Relaxed structures from a DFT study of K on Zn's site in ZnO (P63mc)

They can include metastable forms and reference structures, such as a clean host or a free molecule. Learned potentials proposed many of the starting structures, and made any amorphous part.

A periodic cell (KO36Zn35, charge +1), relaxed in DD-RSH-CAM with forces of up to 0.15 eV/Å left:
72
Lattice="9.7064 0 0 4.8532 8.406 0 0 0 10.4233" pbc="T T T"
K 9.687 1.732 0.021
Zn 6.344 1.945 0.049
Zn 9.704 7.471 0.002
Zn 3.362 1.96 0.057
Zn 6.51 7.305 0.078
Zn 12.916 7.31 0.08
O 3.232 1.876 1.991
O 6.487 1.869 1.984
O 4.869 4.685 1.963
O 8.103 4.689 1.973
O 11.335 4.685 1.973
O 6.481 7.501 2.003
O 9.717 7.485 1.97
O 12.957 7.494 2.004
O 9.711 1.87 2.434
Zn 4.859 0.93 2.613
Zn 3.244 3.765 2.607
Zn 6.494 3.758 2.596
Zn 4.867 6.538 2.628
Zn 8.115 6.542 2.613
Zn 11.317 6.542 2.609
Zn 1.653 0.935 2.737
Zn 8.064 0.93 2.733
Zn 9.717 3.782 2.667
O 4.86 0.935 4.57
O 3.262 3.759 4.571
O 6.479 3.754 4.565
O 9.722 3.801 4.649
O 4.869 6.532 4.583
O 11.327 6.548 4.568
O 8.11 6.552 4.573
O 1.671 0.924 4.716
O 8.054 0.918 4.716
Zn 9.715 1.906 5.096
Zn 3.289 1.91 5.2
Zn 6.434 1.909 5.196
Zn 4.874 4.674 5.223
Zn 8.085 4.694 5.209
Zn 11.359 4.693 5.212
Zn 6.491 7.434 5.204
Zn 12.949 7.423 5.201
Zn 9.721 7.478 5.209
O 3.269 1.904 7.178
O 6.431 1.902 7.173
O 9.699 1.877 7.194
O 4.861 4.679 7.203
O 8.061 4.686 7.169
O 11.356 4.685 7.171
O 6.474 7.441 7.178
O 12.943 7.431 7.173
O 9.709 7.482 7.187
Zn 1.644 0.933 7.519
Zn 8.054 0.921 7.514
Zn 4.85 0.934 7.802
Zn 3.24 3.76 7.815
Zn 6.477 3.754 7.821
Zn 9.708 3.786 7.76
Zn 4.858 6.539 7.806
Zn 8.101 6.531 7.805
Zn 11.312 6.53 7.81
O 1.999 0.72 9.606
O 7.706 0.708 9.6
O 9.713 3.958 9.679
O 4.842 0.936 9.791
O 3.236 3.765 9.807
O 6.475 3.752 9.81
O 4.857 6.573 9.809
O 8.102 6.555 9.783
O 11.313 6.569 9.787
Zn 4.86 4.687 10.42
Zn 8.124 4.685 10.416
Zn 11.298 4.695 10.417
